First-principles data

[DFT (PBEsol)] Hf₂GeSiTe₂ [P4̄m2] (remark: doubtful): cell parameter along the c axis = 9.281 angstrom
[DFT (PBE)] LiZn [Fd3̄m]: ΔE_f = -0.21 eV atom⁻¹
[PET-MAD-S 1.6 (machine-learned potential)] HfTa₃O₈ [Pmmm], -4.5% uniaxial deformation along [010], cell otherwise fixed: strain energy E_s = 41.67 meV atom⁻¹, uniaxial stress σ (positive in tension) = -27.24 GPa
[DFT (PBE)] MgZnIn4O8 [F-43m]: volume = 13.2 Å^3/atom
[PBE0] cubic perovskite lead metastannate: theoretical E_gap = 3.31 eV; vs experiment: PbSnO3 (Fd-3m): band gap = 2.8 eV (powder, UV-vis diffuse reflectance)
[DFT (PBEsol)] Ga4Sb3N [P-43m]: volume = 23.3 Å^3/atom
[DFT (LDA)] SnZnO2 [P4mm]: ΔE_f = -1.25 eV atom⁻¹
[DFT (r2SCAN)] CoPt₂NiSi₄ [Pm]: shortest center-to-vertex distance in the Ni coordination polyhedron = 2.259 angstrom, maximum distance from Ni to its first-shell neighbors = 2.856 angstrom
[DFT (PBEsol)] CuH₂N [I4̄], P = 2 GPa: harmonic average of the effective mass of holes over crystal directions = 2.398 m₀
[PET-OMat-S (machine-learned potential)] KScSTe [R3m] (remark: without LO-TO splitting): highest phonon wavenumber at q = 0 (without LO–TO splitting) = 278 1/cm
[DFT (PBEsol)] PbSi₅C₅Sn [Cm]: volume = 14.5 Å^3/atom
[RPBE] RuNi [R3̄m] (remark: doubtful: it includes the strain energy of another functional's geometry): ΔE_f = 0.16 eV atom⁻¹